{"formula": "trigonal ordered Sc0.5Ga0.25Al0.25N", "sg": "P3m1", "xc": "v2-sregTM", "hole mass (harmonic mean over directions) [m_e]": 3.542}
{"formula": "tetragonal V4Cr", "sg": "I4/m", "xc": "DFT (LDA)", "calculated band gap [eV]": 0.0}
{"formula": "AgCu2InSe4", "sg": "I-42m", "case": "on the lattice of AgCd2InSe4", "xc": "vdW-DF3-opt2", "calculated band gap [eV]": 0.0}
{"formula": "cubic LiTiPdAl", "sg": "F-43m", "xc": "DFT (r2SCAN)", "mean electron effective mass [electron masses]": 2.11}
{"formula": "CdHgZnSe3", "sg": "Pmm2", "xc": "hybrid DFT (HSE06)", "calculated band gap [eV]": 1.0}
{"formula": "orthorhombic Ag2SiSeTe2", "sg": "Cmc2_1", "xc": "hybrid DFT (HSE06)", "calculated band gap [eV]": 1.1}
{"formula": "CdZn3Se3Te", "sg": "P3m1", "xc": "PET-MAD-S 1.6 (machine-learned potential)", "shear modulus (Hill average) [GPa]": 22.85, "Young's modulus (Hill average) [GPa]": 59.89, "elastic constant C11 [GPa]": 83.13, "elastic constant C12 [GPa]": 37.75, "elastic constant C13 [GPa]": 32.59, "elastic constant C33 [GPa]": 103.6}
{"formula": "rock-salt CaSe", "sg": "Fm-3m", "case": "uniaxial strain ∥ [111]: +1%", "xc": "DD-RSH-CAM", "calculated smallest direct gap [eV]": 4.539, "measured": "unstrained CaSe (NaCl type, Fm-3m): smallest direct gap 4.9 eV (single crystal, 2 K, direct gap at X point)"}
{"formula": "trigonal As2O3", "sg": "P31c", "xc": "HISS", "calculated band gap [eV]": 4.7, "measured": "As2O3 (phase not stated): band gap 4.0 eV"}
{"formula": "2H β-GaSe", "case": "+1.5% strain along [1-100], no Poisson relaxation", "xc": "CAM-B3LYP", "calculated band gap [eV]": 4.2, "measured": "unstrained GaSe (P63/mmc): band gap 2.0 eV"}
{"formula": "hexagonal AgF2H", "sg": "P6_3/mmc", "case": "[1-100]–[0001] shear strain: +1.5%", "xc": "DFT (r2SCAN)", "remark": "without LO-TO splitting", "highest zone-center phonon frequency [cm⁻¹]": 2022}
{"formula": "monoclinic FrInS2", "sg": "C2/c", "xc": "optB86b-vdW", "volume [Å³ per atom]": 34}
{"formula": "rhombohedral YSc2In2N5", "sg": "R-3m", "case": "ε_biax = -2.25% in the (0001) plane, all other strains zero", "xc": "PET-OMAD-S+D3(BJ) (machine-learned potential)", "energy relative to the unstrained cell [meV/atom]": 19.22, "mean in-plane stress, positive in tension [GPa]": -11.98}
{"formula": "tetragonal VCo3Al2", "sg": "P4/mmm", "xc": "SevenNet-0 (machine-learned potential)", "bulk modulus [GPa]": 193}
{"formula": "tetragonal SrCuSeF", "sg": "P4/nmm", "case": "uniaxial strain ∥ [110]: -2%", "xc": "DFT (PBEsol)", "energy relative to the unstrained cell [meV/atom]": 1.542, "uniaxial stress, positive in tension [GPa]": -1.424}
{"formula": "tetragonal TaHfSi2P2", "sg": "P4mm", "xc": "PET-OMAD-S (machine-learned potential)", "formation energy [eV per atom]": -0.8}